First-principles data

[WC] Y3CoZn2 (P4/mmm), at 2 GPa: spin polarisation near the Fermi level = -10.63 %, largest spin moment on one atom = 0.726 μB
[optB88-vdW] Hf3Pt2FeAl3 (P-62m): spin polarisation near the Fermi level = 0.24 %, largest spin moment on one atom = 0.930 μB
[DFT (PBEsol)] MnFe6Ge (P-6m2), +2.4% uniaxial strain along [11-20] (remark: doubtful): spin polarisation near the Fermi level = 8.90 %, largest spin moment on one atom = 2.517 μB, energy relative to the unstrained cell = 4.341 meV/atom, uniaxial stress, positive in tension = 5.064 GPa
[DFT (PBEsol)] Cs2KVCl6 (Fm-3m): spin polarisation near the Fermi level = 100 %, largest spin moment on one atom = 1.828 μB
[DFT (r2SCAN)] P3-NaVS2, -2% uniaxial strain along [11-20] (remark: not the ground state): spin polarisation near the Fermi level = 100 %
[DFT (PBEsol)] CoAu3 (Pm-3m), on the lattice of CoPt3 (remark: doubtful): spin polarisation near the Fermi level = -78.18 %
[DFT-LDA] CoPt7 (Fm-3m): spin polarisation near the Fermi level = -32.04 %, shear modulus (Hill average) = 94.74 GPa, Young's modulus (Hill average) = 256.9 GPa, elastic constant C11 = 393.4 GPa, elastic constant C12 = 248.5 GPa, elastic constant C44 = 113.3 GPa
[DFT (r2SCAN)] Nd2InGa (P4/mmm), on the lattice of La2InGa: spin polarisation near the Fermi level = 80.74 %, largest spin moment on one atom = 3.183 μB
[DFT (PBEsol)] Co7Cu (Imm2): spin polarisation near the Fermi level = -65.43 %, largest spin moment on one atom = 1.653 μB
[DFT (PBEsol)] CoNiAg2 (P-6m2): spin polarisation near the Fermi level = -61.45 %, shear modulus (Hill average) = 57.21 GPa, Young's modulus (Hill average) = 153.2 GPa, elastic constant C11 = 263.1 GPa, elastic constant C12 = 142.0 GPa, elastic constant C13 = 92.89 GPa
[DFT (PBEsol)] GaCoF6 (R-3): spin polarisation near the Fermi level = -100 %, largest spin moment on one atom = 3.114 μB
[DFT (PBEsol)] Ba2NiOsO6 (Fm-3m): spin polarisation near the Fermi level = 66.06 %
[TM] CrP2Se6 (R3) (remark: doubtful: the average over energy may be far from the value at the Fermi level itself, and can even change the other way): spin polarisation near the Fermi level = 83.60 %
[DFT (r2SCAN)] pyrite-type MnTe2 (Pa-3) (remark: doubtful: differences from other cells or methods may come from unequal k-meshes, smearings or other settings): spin polarisation near the Fermi level = -61.63 %
[DFT (r2SCAN)] uranium diantimonide (P4/nmm) (remark: not the ground state; doubtful: differences from other cells or methods may come from unequal k-meshes, smearings or other settings): spin polarisation near the Fermi level = 41.44 %
[hybrid DFT (HSE06)] Mo2Ru7Co3 (Pm) (remark: doubtful: the cells may be in different spin or electronic states, so their differences needn't come from the stated change): spin polarisation near the Fermi level = -2.56 %, largest spin moment on one atom = 2.104 μB
[DFT (r2SCAN)] Ni3AuAl2 (P6/mmm), on the lattice of Ni3AuIn2: spin polarisation near the Fermi level = -20.06 %
[MGGAC] NiAgB2Br8 (P-3m1): spin polarisation near the Fermi level = -95.87 %, largest spin moment on one atom = 0.966 μB
[TM] Pt7Ni4 (P-1): spin polarisation near the Fermi level = -42.48 %, largest spin moment on one atom = 0.896 μB
[DFT (PBEsol)] EuPd5 (P6/mmm): spin polarisation near the Fermi level = 67.09 %, largest spin moment on one atom = 6.404 μB
[DFT (r2SCAN)] Y2V2O7 (Fd-3m), at 6 GPa: spin polarisation near the Fermi level = 99.90 %, largest spin moment on one atom = 1.007 μB
[DFT (PBEsol)] CePt2Al2 (P4/nmm): spin polarisation near the Fermi level = 31.79 %, largest spin moment on one atom = 0.472 μB
[BLYP] Ti6Ga2C (Fm-3m) (remark: doubtful: the smearing may have much effect on the result): spin polarisation near the Fermi level = -7.12 %, largest spin moment on one atom = 0.129 μB
[DFT (PBEsol)] HfFePd6 (P4/mmm), on the lattice of HfTiPd6: spin polarisation near the Fermi level = -33.36 %, largest spin moment on one atom = 3.414 μB
[mTASK] TiMnTe8 (P422) (remark: doubtful): spin polarisation near the Fermi level = 22.63 %
[DFT (PBEsol)] IrMn7 (Fm-3m), +0.5% uniaxial strain along [001] (remark: doubtful): spin polarisation near the Fermi level = 6.47 %
[DFT (PBEsol)] NbNi5Pd3 (Imm2), on the lattice of NbPd3Au5: spin polarisation near the Fermi level = -55.65 %, largest spin moment on one atom = 0.545 μB
[DFT (r2SCAN)] Cu4O3 (I41/amd): spin polarisation near the Fermi level = -4.00 %, largest spin moment on one atom = 0.589 μB; vs experiment: ordered moment = 0.46 μB (for Cu, on Cu²⁺, the only magnetic site, by neutron diffraction, on a natural single crystal)
[DFT (PBEsol)] La2Fe17 (R-3m), +2% biaxial strain in the (0001) plane, other dimensions held: spin polarisation near the Fermi level = -13.79 %, largest spin moment on one atom = 2.590 μB, energy relative to the unstrained cell = 7.687 meV/atom, mean in-plane stress, positive in tension = 3.756 GPa
[DFT (PBEsol)] Mg4MnPd5 (P4/mmm) (remark: not the ground state): spin polarisation near the Fermi level = -12.97 %, largest spin moment on one atom = 3.886 μB
[DFT (r2SCAN)] copper(II) chromate (Cmcm), -0.8% uniaxial strain along [100]: spin polarisation near the Fermi level = -95.08 %, largest spin moment on one atom = 0.652 μB, energy relative to the unstrained cell = 0.400 meV/atom, uniaxial stress, positive in tension = -1.230 GPa
[EV93] Gd2Pd6In (P-3m1), +1.5% uniaxial strain along [0001]: spin polarisation near the Fermi level = -1.13 %, largest spin moment on one atom = 6.792 μB